Within DFT-PBE, monoclinic Cd5Zn3Se8 (Cm) is found to have an electron band mass of 0.06 m_0.
Within DFT-PBE, tetragonal Ba2ZrTiO6 (P4/mmm) is found to have a reciprocal of the direction-averaged inverse hole effective mass of 1.280 m_0.
tetragonal Pt3Ni3Sb2 (P-4m2) was studied in DFT-PBEsol, where its unit-cell parameter a equals 3.851 Å, its unit-cell parameter c equals 7.851 Å, its ρ equals 14.33 g cm⁻³ and its mean nearest-neighbor separation equals 2.697 Å.
Within PBEsol+D3, cubic AlBiO3 (under 10 GPa) is found to have a cell volume per atom of 10.1 Å^3/atom.
YBiCr2O6 (R3) (+2.4% biaxial strain in the (0001) plane) was studied in WC, where its net spin moment equals 0.60 μB per atom.
Li2Cl3 (R-3c) was studied in LAK, where its density of states N(E) averaged over approximately E_F ± 0.2 eV equals 0.987 states/eV per atom.
Within PET-OMat-S (machine-learned potential), Ni3GeSi (Cmcm) is found to have a B_0 of 161 GPa.
Within PBEsol0, hexagonal CdS (P63mc) (cell parameters taken from CdSe) is found to have a computed E_g^dir of 2.062 eV. When unstrained CdS (wurtzite, P63mc) is measured, the band gap is 2.41 eV (direct).
rhombohedral Li7TaO6 (R3) was studied in MACE-MPA-0 (machine-learned potential), where its cell volume per atom equals 9.6 Å^3/atom.
trigonal InGaPAs (P3m1) ((0001) biaxial strain, ε = -0.8%) was studied in MACE-MPA-0 (machine-learned potential), where its cell volume per atom equals 25.0 Å^3/atom.
Within DFT-PBE, cubic Ca2TiPbO6 (Fm-3m) is found to have a cell volume per atom of 13.4 Å^3/atom.
Al4Zr2C5 (R-3m) (+1.5% biaxial strain in the (0001) plane) was studied in DFT-r2SCAN, where its unit-cell parameter a equals 3.391 Å, its unit-cell parameter c equals 40.76 Å, its ρ equals 4.301 g cm⁻³, its mean nearest-neighbor separation equals 2.103 Å, its minimum first-shell distance around Al equals 1.933 Å and its longest Al bond length in the first coordination shell equals 2.152 Å.
rhombohedral NaLiTaNbO6 (R3) was studied in DFT-PBEsol, where its B_0 equals 107 GPa.
Within rVV10, WMoO6 (Pm) (-1.5% biaxial strain in the (001) plane) is found to have a half-trace of the in-plane stress tensor (compression negative) of -4.465 GPa.
Within PBEsol+U, rutile-type ZrO2 (P42/mnm) is found to have a cell volume per atom of 12.7 Å^3/atom. In experiments on ZrO2 (P21/c), the volume is 11.73 Å³/atom (298 K, diffraction).
orthorhombic HfTi2GeO8 (Imm2) was studied in MACE-MPA-0+D3(BJ) (machine-learned potential), where its cell volume per atom equals 10.8 Å^3/atom.